First-principles data

We ran DFT (r2SCAN) on B11 Ta8 (space group Imm2) and found that its E_surf for the lowest-energy termination of the most easily formed face in the B-rich limit is 3.23 J m-2.
When a neutral N vacancy in ZrNb2N (space group P4/nmm) is calculated with DFT (r2SCAN), the M_tot(with vacancy) − M_tot(pristine) is 0.00 μB.
When a neutral vacant O site (VO) in srilankite ZrTi2O6 is calculated with DFT (r2SCAN), the M_tot(with vacancy) − M_tot(pristine) is 0.00 μB.
When ZrSiS (space group P4/nmm) (wavelength: 633, thickness: 10) is calculated with r2SCAN+rVV10, the smallest principal plasma frequency ħω_p is 1.09 eV, the second-highest principal plasma energy divided by the highest is 1, the reflectance at 633 nm is 44 %, the LSPR quality factor −ε′/ε″ (λ = 633 nm) is 0.00, the lightness in CIE L*a*b* colour space is 73 and the colour coordinate a* is -1.
When As2 Cd1 O8 Zr1 (space group C2/m) is calculated with r2SCAN+rVV10, without spin-orbit coupling, over all directions, the average electron effective mass is 0.47 mₑ.
When Cr1 O6 Sc1 Te1 (space group P-31c) is calculated with hybrid DFT (HSE06), the calculated minimum direct band gap is 4.31 eV, the calculated density is 5.31 g/cm^3 and the energy above the convex hull of competing phases is 21 meV atom⁻¹.
When Ag6SnO4(SO4) (space group I41/amd) is calculated with hybrid DFT (HSE06), the calculated E_gap is 0.53 eV.
We ran DFT (r2SCAN) on Sr2SiTe2Se2 (space group P21/m) and found that its calculated density is 4.72 g/cm^3, its energy above the convex hull of competing phases is 2 meV atom⁻¹ and its cohesive energy is 3.96 eV/atom.
We ran r2SCAN+rVV10 on Ag7 Ba8 F8 Te8 Tl1 (space group I-4m2) and found that its net magnetic moment μ is 0.00 μB per atom.
We ran G₀W₀@r2SCAN (with r2SCAN's spin-orbit coupling added) on Ca1 Hg1 O2 (space group R-3m) and found that its calculated lowest direct G₀W₀ quasiparticle gap including SOC is 4.79 eV and its calculated difference between the direct and fundamental band gaps (G0W0+SOC) is 0.48 eV.
We ran r2SCAN+rVV10 on As3 Ca2 Pt7 Sc1 (space group I-4m2) and found that its volume per atom is 18.1 Å3/atom.
We ran DFT (r2SCAN) on the (310) surface of Nb4NiSi (space group P4/mcc) (no spin) and found that its workfunction is 4.04 eV.
When a neutral vacant O site (VO) in Mg2 O3 Zn1 (space group Immm) (oxygen-rich environment) is calculated with DFT (r2SCAN), the E_f is 6.05 eV.
When ordered GaSb0.75As0.25 (space group P-43m) is calculated with HSE06+D3, the net magnetic moment μ is 0.00 μB per atom.
When Ag1 Al1 Hg2 Se4 (space group I-42m) is calculated with r2SCAN+rVV10, harmonic, the lowest Γ-point optical phonon frequency (r2SCAN, negative if imaginary) is 13 1/cm, the maximum Γ-point phonon frequency ω_max (r²SCAN, no non-analytic term correction) is 349 1/cm, the lowest cell-doubling phonon frequency (r2SCAN, negative if imaginary) is -3 1/cm and the ω_max (r2SCAN) is 364 1/cm.
When BaSr2O3 (space group P-3m1) is calculated with PBE0, the calculated minimum direct band gap is 4.90 eV, the calculated band gap with SOC is 4.85 eV, the calculated density is 5.42 g/cm^3 and the energy above the convex hull of competing phases is 20 meV atom⁻¹.
We ran DFT (r2SCAN) on hexagonal yttrium(III) oxide (space group P-3m1) and found that its net magnetic moment μ is 0.00 μB per atom.
When Cs16Ag8Sc7SbBr48 (space group Fm-3m) is calculated with HSEsol, the calculated E_gap is 3.05 eV.
When Ga1 La1 Te2 (space group P2_1/m) is calculated with r2SCAN+rVV10, the rigidity modulus is 33 GPa and the Young modulus is 81 GPa.
We ran r2SCAN+rVV10 on 1T-hafnium(IV) selenide (space group P-3m1) (without spin polarization) and found that its calculated minimum direct band gap is 1.77 eV. In experiments on HfSe2 (1T, P-3m1), the smallest direct gap is 2.02 eV (reflectivity).
We ran hybrid DFT (HSE06) on AgRuF7 (space group P21/c) and found that its calculated minimum direct band gap is 2.67 eV and its calculated band gap with SOC is 2.64 eV.
We ran r2SCAN+rVV10 on Ag2 Hg1 S3 Si1 Te1 (space group Cm) and found that its rigidity modulus is 15 GPa and its Young modulus is 42 GPa.
We ran hybrid DFT (HSE06) on S3 Sc1 Si1 (space group P-31m) and found that its calculated minimum direct band gap is 2.02 eV.
We ran DFT (r2SCAN) on a (10-1)-oriented As3 P1 Sn2 Zn2 surface (space group C2) and found that its surface formation energy is 0.80 J m-2.